Computed values

Cu3 Ga1 N1 (space group Pm-3m, No. 221)
functional: PBEsol
remark: without LO-TO splitting
highest-frequency Γ mode without LO–TO splitting: 520 cm⁻¹

Ga1 Pb1 Ta6 (space group Pm-3, No. 200)
functional: PET-OMat-S (machine-learned potential)
remark: without LO-TO splitting
highest-frequency Γ mode without LO–TO splitting: 205 cm⁻¹

Cd2 S3 Sn1 (space group P-3m1, No. 164)
functional: r2SCAN
remark: without LO-TO splitting
highest-frequency Γ mode without LO–TO splitting: 261 cm⁻¹

half-Heusler titanium nickel stannide (space group F-43m, No. 216), +1.5% equibiaxial strain in (001)
functional: rev-vdW-DF2
remark: without LO-TO splitting
highest-frequency Γ mode without LO–TO splitting: 240 cm⁻¹
lab value: unstrained TiNiSn (F-43m): highest zone-centre phonon = 255 cm⁻¹ (Raman spectroscopy)

C1 Mn1 Y1 (space group P4/nmm, No. 129)
functional: PBEsol
remark: without LO-TO splitting
highest-frequency Γ mode without LO–TO splitting: 564 cm⁻¹

Cs1 Hg1 Sb1 (space group P63/mmc, No. 194)
functional: PBE
remark: without LO-TO splitting
highest-frequency Γ mode without LO–TO splitting: 110 cm⁻¹

wurtzite AlP (space group P63mc)
functional: PBE
remark: without LO-TO splitting
highest-frequency Γ mode without LO–TO splitting: 426 cm⁻¹

ordered Sn0.5Ge0.5O2 (space group Cmmm, No. 65), +2% biaxial strain in (001), no Poisson relaxation
functional: rigid-ion Morse (force field)
remark: without LO-TO splitting
highest-frequency Γ mode without LO–TO splitting: 860 cm⁻¹